Formula	Symmetry	System	Theory	Result	measured
A15 V3Si	Pm-3n	at 12 GPa	r2SCAN	density of states within about 0.2 eV of the Fermi energy 1.386 states/eV per atom	-
rhombohedral AlNi	R-3m	-	LDA	density of states within about 0.2 eV of the Fermi energy 0.665 states/eV per atom	-
NaCl-type SnAs	-	+2% uniaxial strain along [001]	PBEsol	density of states within about 0.2 eV of the Fermi energy 0.319 states/eV per atom; average Fermi velocity 14.74 10⁵ m/s; orientationally averaged unscreened plasma frequency 8.821 eV; in-plane Drude plasma frequency 8.916 eV; c-axis Drude plasma frequency 8.627 eV; direction-averaged ρλ 9.304 10⁻¹⁶ Ω m²	-
Nb3TaN4	P-6m2	-	LDA	density of states within about 0.2 eV of the Fermi energy 0.195 states/eV per atom	-
tetragonal CuRuTa2	I4/mmm	-	PBE	density of states within about 0.2 eV of the Fermi energy 0.710 states/eV per atom; average Fermi velocity 4.726 10⁵ m/s	-
Ru	-	-	PBEsol	density of states within about 0.2 eV of the Fermi energy 0.765 states/eV per atom; average Fermi velocity 7.001 10⁵ m/s; isotropic shear modulus μ (Hill approximation) 214.6 GPa; VRH-averaged elastic modulus E 534.8 GPa; C11 628.6 GPa; C12 209.9 GPa	shear modulus 170 GPa (hexagonal, 293 K), Young's modulus 412 GPa, C11 564 GPa (single crystal, 295 K, picosecond acoustics), C12 187.4 GPa (hexagonal, single crystal, 293 K, ultrasonic)
cubic CdNi3N	Pm-3m	+1% biaxial strain in the (001) plane	PBE	density of states within about 0.2 eV of the Fermi energy 0.645 states/eV per atom; E_strain 2.239 meV/atom; average in-plane normal stress (+ tensile, − compressive) 2.975 GPa	-
L21 AlRu2Ti	-	on the lattice of WRu2Al	PBEsol	density of states within about 0.2 eV of the Fermi energy 0.898 states/eV per atom; average Fermi velocity 3.326 10⁵ m/s; orientationally averaged unscreened plasma frequency 4.785 eV; direction-averaged ρλ 8.293 10⁻¹⁶ Ω m²	-